monoclinic ordered Ga0.25Al0.75N in Pm, #6, +1.5% isotropic strain within the (001) plane; SevenNet-0 (machine-learned potential); average volume per atom: 11 Å^3/atom
orthorhombic AlN3Sc2 in Immm, #71, +3% isotropic strain within the (001) plane; r2SCAN; orientationally averaged effective hole mass (harmonic average): 0.446 m_0; strain-induced change in total energy: 28.36 meV per atom; mean in-plane normal stress in the tension-positive convention: 14.14 GPa
tetragonal In8LaMn4 in I4/mmm, #139; PBEsol; near-Fermi-level density of states (DOS, window half-width ≈ 0.4 eV): 0.675 states/eV per atom; electron spin polarization in an energy window around EF: -36.22 %; largest atomic spin magnetic moment: 2.716 Bohr magnetons
In2Ge2O5 in P-3m1; rVV10; ρ: 6.013 g/cc; avg. NN distance rNN: 2.274 angstrom; unit-cell parameter a: 3.390 angstrom; c: 12.62 angstrom; average distance from the In site to its 3 nearest neighbors: 2.110 angstrom
Ag6ZnTl in P4/mmm; LDA (remark: doubtful: the k-mesh, or the interpolation on it, may be too coarse); near-Fermi-level density of states (DOS, window half-width ≈ 0.2 eV): 0.294 states/eV per atom
hexagonal GePd3Ru3Si2 in P-6, #174; PBEsol; ρ: 9.874 g/cc; avg. NN distance rNN: 2.437 angstrom; unit-cell parameter a: 6.329 angstrom; c: 3.642 angstrom; average distance from the Ru site to its 4 nearest neighbors: 2.415 angstrom
CSi2O6 in C2; RPBE; electron effective mass m*: 0.55 m_0
orthorhombic GeSc2SeTe3 in Imm2, #44; PBEsol; longest center-to-vertex distance in the Ge coordination polyhedron: 3.127 angstrom
SnO2 in P3221; GW (G0W0 from PBEsol); theoretical bandgap energy: 3.3 eV; vs experiment: SnO2 (phase not stated): band gap = 3.5 eV (approximate value, undoped n-type)
hexagonal InTe in P63/mmc, #194, -3.6% isotropic strain within the (0001) plane; PBEsol+D3(BJ); strain-induced change in total energy: 19.56 meV per atom; mean in-plane normal stress in the tension-positive convention: -2.780 GPa
trigonal ordered InSe0.75S0.25 in P3m1, #156; PET-OMAD-S+D3(BJ) (machine-learned potential); bulk elastic modulus: 37 GPa
monoclinic MoReS3Se in Pm, #6; r²SCAN+rVV10; near-Fermi-level density of states (DOS, window half-width ≈ 0.2 eV): 0.493 states/eV per atom
tetragonal Bi2ClO4Y in P4/mmm, #123, +2.25% isotropic strain within the (110) plane; PBEsol (remark: without LO-TO splitting); highest optical phonon frequency at Γ: 522 cm-1
trigonal CNTi2 in P3m1, #156, [0001] axis strained uniaxially by -2.4%; PBE; average volume per atom: 10 Å^3/atom
TaPd3 in Pm-3m; WC; near-Fermi-level density of states (DOS, window half-width ≈ 0.2 eV): 1.617 states/eV per atom; mean carrier speed at the Fermi energy: 2.090 10⁵ m/s
HgCuH2O2 in P-4m2; LDA; near-Fermi-level density of states (DOS, window half-width ≈ 0.2 eV): 0.183 states/eV per atom
orthorhombic O2Ti in Pnma, #62; Buckingham (force field) (remark: doubtful: it relaxed to a cell whose proportions differ from the given one's by over 8%); average volume per atom: 17 Å^3/atom; vs experiment: O2Ti (P42/mnm): volume = 10.41 Å³/atom (diffraction)
orthorhombic FeGaMg2O5 in Ima2, #46; r2SCAN; net spin moment: 0.0 μ_B/atom
OPb, sheet; HSE03; EA: 1.8 eV
SbScSeTe2, sheet, isotropic in-plane strain of +1%; PBEsol; electron effective mass m*: 0.24 m_0
Al2S2Se, sheet; PBEsol; EA: 3.6 eV
rhombohedral Ni3S2 in R32, #155, -3% isotropic strain within the (0001) plane; MACE-MPA-0 (machine-learned potential) (remark: without LO-TO splitting); highest optical phonon frequency at Γ: 327 cm-1; vs experiment: unstrained Ni3S2 (R32): highest zone-centre phonon = 351 cm⁻¹ (Raman)
hexagonal BiClTe in P63mc, #186; MACE-MPA-0+D3(BJ) (machine-learned potential); average volume per atom: 33 Å^3/atom
AsGa, +1.5% isotropic strain within the (110) plane; PBE; strain-induced change in total energy: 4.053 meV per atom; mean in-plane normal stress in the tension-positive convention: 1.886 GPa
tetragonal O6PbSrTi2 in P4/mmm, #123; revTPSS (remark: doubtful); electron effective mass m*: 0.63 m_0
rhombohedral O3SiZn in R3c, #161; rigid-ion Morse (force field); stiffness matrix element C44: 50.44 GPa; Hill-averaged Poisson ratio: 0.326; longitudinal sound speed in the polycrystalline material: 7.384 km s⁻¹; isotropic aggregate VS: 3.754 km s⁻¹; Debye temperature ΘD from the average sound velocity: 605.5 K
tetragonal BaCaO4Ru in I4mm, #107; PBE; ΔEf: -2.0 eV/atom
Pb2SnTiS6 in Amm2, at 4 GPa; HSE06; theoretical bandgap energy: 0.2 eV
cubic AgF6TiTl2 in Fm-3m, #225, +1.5% equibiaxial strain in (001), other strain components zero; PET-OMat-S (machine-learned potential); strain-induced change in total energy: 1.753 meV per atom; mean in-plane normal stress in the tension-positive convention: 0.956 GPa
orthorhombic H2O4Se in P212121, #19, [010] axis strained uniaxially by +0.5%; r²SCAN+rVV10 (remark: doubtful); orientationally averaged effective hole mass (harmonic average): 4.406 m_0
monoclinic Mo2N4WZr in P2/m, #10, +2% equibiaxial strain in (010), other strain components zero; PBEsol; avg. NN distance rNN: 2.198 angstrom; shortest N–neighbor distance in the first coordination shell: 2.163 angstrom; longest center-to-vertex distance in the N coordination polyhedron: 2.295 angstrom
matlockite (ClFPb) in P4/nmm, #129; PBE; ε∞ (isotropic average): 4.596; n_avg (long-wavelength limit, mean over directions): 2.144; signed birefringence (nε − nω): -0.130; vs experiment: refractive index = 2.1 (matlockite, at 589 nm)